| compound | symmetry | case | theory | remark | result | experimental value |
|---|---|---|---|---|---|---|
| (110)-oriented orthorhombic FeCoPtNi surface | Pmm2 | thickness t = 4.2 Å | PBEsol | - | E_surf 2.09 J/m^2 | - |
| (010)-oriented monoclinic ordered Cd₀.₇₅Hg₀.₂₅S₀.₅Se₀.₅ surface | Cm | thickness t = 8.6 Å | PET-OMAD-S+D3(BJ) (machine-learned potential) | - | E_surf 0.51 J/m^2 | - |
| hexagonal nickel monoselenide | P6₃/mmc | In atom occupying a Ni lattice site (In_Ni), substituted fraction x = 1/16 | PBEsol | doubtful: it includes the strain energy of another functional's geometry | ΔE_sub 0.99 eV | - |
| cubic strontium titanium trioxide | Pm3̄m | - | HSE06 | - | calculated bandgap energy 3.34 eV | band gap = 3.2 eV (cubic perovskite) |
| Al3As2Sb | I-4m2 | neutral As vacancy, 30-atom cell, from the pure elements | LDA | doubtful: it includes the strain energy of another functional's geometry | formation enthalpy 4.30 eV | - |
| trigonal Al₂NP | P3m1 | - | PBEsol | doubtful: it includes the strain energy of another functional's geometry | E_f -0.71 eV atom⁻¹ | - |
| rhombohedral ZnSiAsBi | R3m | S atom occupying an As lattice site (S_As), substituted fraction x = 1/7 | PBEsol | - | cell length a 4.161 Å; cell length c 20.49 Å; average of the 4 shortest interatomic distances from the doping site 2.397 Å; lattice volume change on a per-atom basis -0.055 % | - |
| (112̄0)-oriented trigonal CoNiCu surface | P3m1 | thickness t = 6.3 Å | PBE | - | E_surf 2.03 J/m^2 | - |
| triclinic Ba₂SrSi₆ | P1̄ | K atom occupying a Ba lattice site (K_Ba), substituted fraction x = 1/8 | PBE | - | density of electronic states g(E) within roughly 0.4 eV on either side of the Fermi level 0.312 states/eV per atom | - |
| monoclinic Bi₂GaSbTe₆ | Cm | - | r2SCAN | - | density of electronic states g(E) within roughly 0.4 eV on either side of the Fermi level 0.297 states/eV per atom | - |
| (0001)-oriented delta-Al₃Ni₂ surface | - | thickness t = 4.9 Å | r2SCAN | - | work function Φ 4.56 eV | - |
| (001)-oriented monoclinic ordered Sn₀.₂₅Si₀.₂₅Ge₀.₅ surface | C2/m | H-terminated 14.2 Å slab | LDA | - | ionization potential (IP) 4.60 eV | - |
| (010)-oriented ottemannite ditin trisulfide surface | Pnma | thickness t = 5.7 Å | PET-OMat-S (machine-learned potential) | - | E_surf 0.31 J/m^2 | - |
| roquesite (copper indium disulfide) | - | (110)-oriented surface, thickness t = 3.9 Å | PBEsol | - | conduction band minimum below the vacuum level 4.02 eV | CuInS2 (chalcopyrite, I-42d): electron affinity = 4.04 eV |
| (101̄0)-oriented cinnabar cadmium(II) telluride surface | P3₁21 | thickness t = 9.1 Å | PBEsol | - | conduction band minimum below the vacuum level 4.41 eV | CdTe (zinc blende, F-43m): electron affinity = 4.3 eV |
| copper (Cu) | - | - | LDA | - | V/N 11.0 Å3/atom | volume = 11.81 Å³/atom (diffraction) |